When neutral interstitial copper (Cu(i)) in Ca2CuP3Pt7 (space group I-4m2) (26-site supercell) is calculated with DFT (LDA), the N(E) within ~0.4 eV of EF is 0.415 states/eV per atom. When P3SbTi (space group Pm) is calculated with DFT-r2SCAN, the N(E) within ~0.4 eV of EF is 0.467 states/eV per atom, the G_Hill is 30.08 GPa, the Young's modulus (Voigt–Reuss–Hill average) is 81.19 GPa, the highest zone-center phonon frequency of the computed cell is 354.6 cm⁻¹, the Poisson's ratio (Hill) is 0.349 and the longitudinal wave velocity of the polycrystalline aggregate is 5.307 km s⁻¹. When FIPb (P4/nmm) is measured, a = 4.237, c = 8.8 Å (single crystal, single-crystal diffraction). We ran r2SCAN+rVV10 on matlockite-type FIPb and found that its lattice parameter a is 4.217 angstrom, its lattice parameter c is 8.879 angstrom, its mass per unit volume is 7.428 g/cm^3, its ⟨dNN⟩ is 2.819 angstrom and its mean spacing of neighbouring layers is 8.879 angstrom. We ran DFT-r2SCAN on the (110) surface of CsAuC2 (space group P4/mmm) (10.0 Å film) and found that its IP is 4.5 eV. We ran DFT-r2SCAN on FeMgPtRh (space group F-43m) and found that its lattice parameter a is 6.113 angstrom, its mass per unit volume is 10.99 g/cm^3, its ⟨dNN⟩ is 2.647 angstrom and its minimum atomic pair distance r_min is 2.647 angstrom. When platinum at the silver position (Pt(Ag)) in AgBaIn6 (space group P4/mmm) (substitution level 1/4) is calculated with BLYP, the N(E) within ~0.4 eV of EF is 0.351 states/eV per atom. When a neutral Sn interstitial in Ba2LaPd4Sn3 (space group P-4m2) (30-atom cell, from the pure elements) is calculated with DFT-r2SCAN, the formation enthalpy is 1.1 eV. Experiment gives SnS0.8Se1.2 (alloy, P-3m1) a band gap of 1.53 eV (300 K, piezoreflectance). When ordered SnS0.8Se1.2 (space group P3m1) is calculated with r2SCAN+rVV10, the computed widest DOS gap near the Fermi level EF is 0.727 eV and the computed occupied-unoccupied gap is 0.727 eV. We ran PET-OMat-S (machine-learned potential) on the neutral hafnium vacancy (V(Hf)) (next to 3 C and 3 N) in C3Hf6N2O (space group P-1) (pure-element reservoirs, 36-atom supercell) and found that its formation enthalpy is 4.3 eV. When the (100) surface of MoNi2Si2 (space group P4/mbm) (13.4 Å film) is calculated with HISS, the N(E) within ~0.2 eV of EF is 0.287 states/eV per atom. We ran DFT (LDA) on magnesium at the lithium position (Mg(Li)) in Li2Se4SnSr (space group I-42m) (substitution level 1/8) (remark: doubtful: it includes the strain energy of another functional's geometry) and found that its substitutional energy is 1.0 eV. When NiSe4Y5 (space group I4/m) is calculated with DFT (LDA), the N(E) within ~0.2 eV of EF is 0.697 states/eV per atom.